chalcopyrite ZnGeAs2, +1.5% uniaxial strain parallel to [001]
functional: DFT (LDA)
remark: without LO-TO splitting
highest phonon wavenumber at q = 0 (without LO–TO splitting): 275 cm⁻¹
measured: unstrained ZnGeAs2 (I-42d): highest zone-centre phonon 276 cm⁻¹ (room-temperature micro-Raman)

MoSSe, free-standing 2D crystal, lattice fixed to that of GeSSe
functional: DFT (PBE)
remark: doubtful
workfunction: 5.37 eV